Computed values

Calculations on FePb₂ (P4₂/mnm, No. 136) with PBEsol yield a density of states within about 0.2 eV of the Fermi level of 0.975 states/eV per atom, a spin polarisation near the Fermi level of -47.29 % and a largest spin moment on one atom of 1.234 μB.

Measurements on AlN (P63mc) find a formation enthalpy of -76.1 kcal/mol (298 K, dissociation pressure). Calculations on AlN (F-43m) with PBE (remark: doubtful: it includes the strain energy of another functional's geometry) yield a formation energy of -1.35 eV/atom.

Calculations on VTiCN (R3m, No. 160) (under uniaxial strain of +1% in the [11̄00] direction) with PET-OMat-S (machine-learned potential) yield an energy relative to the unstrained cell of 1.069 meV/atom and a uniaxial stress, positive in tension of 3.597 GPa.

With MACE-MPA-0 (machine-learned potential), we obtain for MnNbO4 (Cmmm) (remark: not the ground state) a lowest optical phonon at the zone centre (negative if imaginary) of -45.99 cm⁻¹.

Calculations on ilmenite-type CoMnO₃ (-1.6% (0001) biaxial strain) with LDA (remark: not the ground state) yield a density of states within about 0.2 eV of the Fermi level of 0.678 states/eV per atom, a spin polarisation near the Fermi level of -73.63 % and a largest spin moment on one atom of 2.874 μB.

Calculations on Ge (Cmcm) with r²SCAN yield a calculated smallest direct gap of 0.502 eV.

With r²SCAN, we obtain for LiF (Fm-3m) (at 20 GPa) a mean electron effective mass of 1.07 m_e.

Calculations on ordered LaSb₀.₂₅P₀.₇₅ (Pm3̄m, No. 221) with PET-MAD-S 1.6 (machine-learned potential) yield a bulk modulus of 59 GPa.

With MACE-MPA-0 (machine-learned potential), we obtain for ordered Ga₀.₅Al₀.₅As₀.₅Sb₀.₅ (Pmm2, No. 25) (under uniaxial strain of -2% in the [100] direction) a volume of 26.3 Å³/atom.

Calculations on Pb₂SnRuO₆ (P4/mmm, No. 123) (at 9 GPa) with r²SCAN yield a density of states within about 0.2 eV of the Fermi level of 0.184 states/eV per atom and a spin polarisation near the Fermi level of -82.73 %.

Calculations on ordered Sn₀.₅Ge₀.₅C (Cm, No. 8) with PBEsol (remark: doubtful) yield a mean electron effective mass of 0.19 m_e.

With PET-MAD-S 1.6 (machine-learned potential), we obtain for PbCdS2 (R-3m) a volume of 23.3 Å³/atom.

With PBEsol, we obtain for HgCd4S5 (R3m) a formation energy of -0.53 eV/atom.

Calculations on GeSn2C2 (R3m) with PET-OMAD-S (machine-learned potential) yield a volume of 17.0 Å³/atom.

Calculations on LiPtIn2 (Fm-3m) with PBEsol yield a volume of 17.3 Å³/atom.

With GFN1-xTB (tight binding), we obtain for NbWS₂Se₂ (P3m1, No. 156) (remark: without LO-TO splitting) a highest zone-center phonon frequency of 402 cm-1.

With r²SCAN, we obtain for SnBi (I4̄m2, No. 119) (+3.6% (100) biaxial strain) (remark: without LO-TO splitting) a highest zone-center phonon frequency of 82 cm-1.

Calculations on Bi₅SbSe₃Te₃ (P3m1, No. 156) with rVV10 yield a volume of 33.2 Å³/atom.

Calculations on Mg₆S₄TeSe (P3, No. 143) (-3.6% (0001) biaxial strain) with PET-OMat-S (machine-learned potential) yield an energy relative to the unstrained cell of 17.39 meV/atom and a mean in-plane stress, positive in tension of -3.187 GPa.

As measured, GeO2 (P42/mnm) at ambient pressure has a volume of 9.20 Å³/atom (diffraction). With PET-OMAD-S (machine-learned potential), we obtain for fluorite-type germania (at 6 GPa) a volume of 8.8 Å³/atom.

Calculations on ordered Hf₀.₅Zr₀.₅GeO₄ (C2/m, No. 12) with PBE yield a density of 6.611 g/cm³, a mean distance to the nearest neighbour of 1.961 Å, a lattice constant a of 9.407 Å, a lattice constant b of 6.163 Å, a lattice constant c of 4.706 Å and a β of the conventional cell of 91.23 °.

With LDA (VWN), we obtain for Li2BiNbO6 (R-3) a hole mass (harmonic mean over directions) of 2.032 m_e.

Calculations on RbLaS₂ (R3̄m, No. 166) (-2% (0001) biaxial strain) with WC yield a lowest optical phonon at the zone centre (negative if imaginary) of 72.38 cm⁻¹.

With PBEsol, we obtain for Ge2SiN4 (R3m) (+4.5% biaxial strain in the (11-20) plane) a volume of 10.1 Å³/atom.